Compound, Space group, System, Functional, Remark, Result, expt.
LaNiZn, "P-62m, #189", -, r2SCAN, -, superconducting gap parameter Δ 0.89 meV; relative spread of the superconducting gap 23 %; London penetration depth λL 75 nm; coherence length in the superconducting state 44 nm; phonon-enhanced Sommerfeld coefficient 11 mJ/(K² mol of formula units); density of states at the Fermi level for both spins 0.78 per eV per atom, -
Sc2(SeO3)3·3H2O, R3c, -, r2SCAN, -, "maximum TSM electromechanical coupling k² 6.1 %; maximum e31,f of a clamped film 0.32 C/m2; largest piezoelectric energy harvesting (PEH) figure of merit 1.5 GPa", -
Ti3SnO8, P2, -, r2SCAN, -, E_form -2.94 eV atom⁻¹, -
beta-SrCN2, -, holes, r2SCAN + SOC, -, Seebeck coefficient at 900 K and a carrier concentration of 1e+18 cm⁻³ 778 μV K⁻¹; Seebeck coefficient at 900 K and a carrier concentration of 1e+19 cm⁻³ 580 μV K⁻¹; Seebeck coefficient at 900 K and a carrier concentration of 1e+20 cm⁻³ 383 μV K⁻¹; Seebeck coefficient at 900 K and a carrier concentration of 1e+21 cm⁻³ 201 μV K⁻¹, -
Cs2Se3, Cmc21, electrons, r2SCAN + SOC, "The undoped crystal's own electrons and holes change the coefficient by 10 μV/K or more up to 10¹⁸ per cm³ at 900 K, and the second set's often at heavier doping and lower temperature too. Those values hang on the gap, and on giving electrons and holes the same relaxation time. r2SCAN usually makes a gap too narrow. HSE06 gives these bands a gap of 1.63 eV", Seebeck coefficient at 300 K and a carrier concentration of 1e+18 cm⁻³ -460 μV K⁻¹; Seebeck coefficient at 300 K and a carrier concentration of 1e+19 cm⁻³ -266 μV K⁻¹; Seebeck coefficient at 300 K and a carrier concentration of 1e+20 cm⁻³ -101 μV K⁻¹; Seebeck coefficient at 300 K and a carrier concentration of 1e+21 cm⁻³ -21 μV K⁻¹, -
ZnIn2Te2S2, "P1, #1", electrons, HSE06 + SOC, -, peak thermoelectric power factor per relaxation time at 300 K for a thermopower magnitude of 100 μV/K or more 1.6 ×10¹⁰ W/(m K² s); peak thermoelectric power factor per relaxation time at 600 K for a thermopower magnitude of 100 μV/K or more 4.8 ×10¹⁰ W/(m K² s), -
LiScS2, "R-3m, #166", -, r2SCAN, without LO-TO splitting, highest phonon wavenumber at q = 0 (without LO–TO splitting) 372 cm-1, -
ordered BaHf0.125Ti0.875O3, "I4mm, #107", -, r2SCAN, -, refractive index for light polarized perpendicular to the c axis 2.352; refractive index nc (E ∥ c) 2.239, -
SiO2, "I-42d, #122", -, r2SCAN, -, a-axis CTE at 300 K 15.1 ×10⁻⁶ K⁻¹; thermal expansion coefficient along the b axis at 300 K 15.1 ×10⁻⁶ K⁻¹; axial thermal expansivity αc at 300 K -7.0 ×10⁻⁶ K⁻¹, "SiO2 (P3221): linear thermal expansion coefficient = 13.55 10⁻⁶/K (in the basal plane, at 293 K, from an analysis of published data), linear thermal expansion coefficient = 7.5 10⁻⁶/K (along c, 298.15 K, fit to critically evaluated published measurements)"
C12H30Cl3CoN6, "R-3, #148", -, r2SCAN+rVV10, has imaginary modes; without LO-TO splitting, highest phonon wavenumber at q = 0 (without LO–TO splitting) 3313 cm-1, -
Sn4Se3S, Pm, -, r2SCAN, -, "refractive index n for polarisation along θ = 84° from z, φ = 0° from x 3.684; refractive index n for polarisation along θ = 6° from z, φ = 180° from x 3.772; refractive index for light polarized along the b axis 3.942", -
Sb2TeSe2, "R-3m, #166", -, r2SCAN and r2SCAN+rVV10, -, high-frequency relative permittivity 27.3; phonon contribution to the static permittivity 220; index of refraction 5.22; linear birefringence 1.484; reflectivity below the band gap 0.460; optical polarizability 31.0 Å³ per formula unit, -
CoTeSe2, "P21/m, #11", absolute temperature 300 K, r2SCAN+rVV10, "metallic, and in good metals electrons carry most of the heat; the lattice part leaves out scattering by electrons, so may be too high", phonon thermal conductivity in the a direction inside one 100 nm grain 1.1 W m-1 K-1; intragranular κ_lat along the b axis (grain size 100 nm) 2.5 W m-1 K-1; intragrain lattice thermal conductivity along c for a grain size of 100 nm 0.44 W m-1 K-1, -
RuIn3, P42/mnm, "Ru 3d core level, reference: ruthenium, in space group 194", r2SCAN, -, core-level binding energy referenced to the VBM 279.13 eV; core-level shift (CLS) -0.87 eV; initial-state term of the binding energy shift ΔEB -1.19 eV; final-state contribution to the core-level shift 0.32 eV, -
TaSb3S8, R-3m, -, r2SCAN+rVV10, -, "root mean square atomic displacement (Ta, ∥ c, 298 K) 0.150 Å; rms vibrational amplitude of tantalum in a direction perpendicular to c at 298 K 0.086 Å; root mean square atomic displacement (Sb, ∥ c, 298 K) 0.141 Å; rms vibrational amplitude of antimony in a direction perpendicular to c at 298 K 0.093 Å; root mean square atomic displacement (S, ∥ c, 298 K) 0.117 Å; rms vibrational amplitude of sulfur in a direction perpendicular to c at 298 K 0.113 Å", -
Pd5ZnSe, "P4/mmm, #123", -, r2SCAN, -, Tc (μ* = 0.10) 0.00 K; Tc (μ* = 0.16) 0.00 K, -